DFT results

NiCoO2 in P2/m, +2.4% isotropic strain within the (100) plane; GGA-PBE; net magnetic moment 0.00 μB per atom
orthorhombic BeSiN2; PET-OMat-S (machine-learned potential); formation energy -1.29 eV per atom
AlGaAs2 in P-4m2; HSEsol; calculated smallest direct gap 1.920 eV
Pb2BiNbO6 in Pmm2; rVV10 (remark: without LO-TO splitting); highest zone-center phonon frequency 776 cm⁻¹
MoTiHfN3 in I4mm; GGA-PBEsol; volume 10.3 Å³ per atom
MgCa2H4Sb2O10 in P-1; GGA-PBEsol; volume 11.4 Å³ per atom
In2PAs in P3m1; MACE-MPA-0 (machine-learned potential); lowest optical phonon at the zone centre (negative if imaginary) 53.49 cm⁻¹
hcp Sc in P63/mmc; GGA-PBEsol; density 3.155 g/cm³; mean distance to the nearest neighbour 3.169 Å; lattice constant a 3.278 Å; lattice constant c 5.084 Å; mean distance from the Sc site to its 12 nearest neighbours 3.224 Å [lab value: density 2.989 g/cm³ (hexagonal close packed, 298 K), a = 3.309, c = 5.268 Å (hexagonal close packed, 298 K, average of several determinations)]
rock-salt SnTe, 1.5 GPa; PW91; volume 32.3 Å³ per atom [lab value: SnTe (Fm-3m) at ambient pressure: volume 31.45 Å³/atom (diffraction)]
α-cristobalite GeO2 in P41212; MACE-MPA-0 (machine-learned potential); volume 16.1 Å³ per atom [lab value: GeO2 (P42/mnm): volume 9.21 Å³/atom (diffraction)]
GaPO4 in I-4; HSE06@PBE; calculated band gap 6.80 eV [lab value: GaPO4 (P3121): band gap 7.1 eV]
AlTi6N7 in C2/m; r²SCAN+SOC (remark: doubtful: it includes the strain energy of another functional's geometry); formation energy -1.84 eV per atom